In experiments on Fe2GeO4 (Fd-3m), the volume is 10.63 Å³/atom (diffraction). Calculations on spinel iron orthogermanate with r2SCAN+rVV10 yield a volume of 10.4 Å³ per atom.

Calculations on NiRe2O8 (space group P-3m1) with r2SCAN+U yield a volume of 16.0 Å³ per atom.

With r2SCAN, we obtain for Sm2MgSi2 (space group P4/mbm) a volume of 23.0 Å³ per atom.

With r2SCAN, we obtain for KBaLaTeO6 (space group P2_1) a volume of 15.8 Å³ per atom.

With r2SCAN, we obtain for Ti3Tl (space group Pm-3m) a volume of 18.8 Å³ per atom.

With r2SCAN, we obtain for SrAuGa2Si (space group I4mm) a volume of 20.5 Å³ per atom.

Calculations on FeVSbO6 (space group P4_2nm) with r2SCAN+U yield a volume of 10.6 Å³ per atom.

Calculations on sodium aluminate (NaAlO2) (space group Fd-3m) with r2SCAN yield a volume of 9.2 Å³ per atom.

With r2SCAN+rVV10, we obtain for ThGeF8 (space group Pm) a volume of 14.6 Å³ per atom.

Calculations on Hf4Nb2O13 (space group P1) with r2SCAN+rVV10 yield a volume of 10.8 Å³ per atom.

As measured, MgH2 (P42/mnm) has a volume of 10.27 Å³/atom (diffraction). With PBE, we obtain for cotunnite-type magnesium hydride a volume of 8.3 Å³ per atom.

With r2SCAN+U, we obtain for Sr5Co2Fe2O11 (space group I4/mmm) a volume of 13.3 Å³ per atom.

With r2SCAN+D4, we obtain for YCuSeS (space group P2_1/c) a volume of 19.4 Å³ per atom.

Calculations on KLi2WO3F3 (space group P3) with r2SCAN+rVV10 yield a volume of 14.1 Å³ per atom.

With r2SCAN+U, we obtain for lithium zinc silicate (Li2ZnSiO4) (space group I-42m) (without spin polarization) a volume of 10.0 Å³ per atom.

With r2SCAN+rVV10, we obtain for AgScTe2 (space group P3m1) a volume of 28.8 Å³ per atom.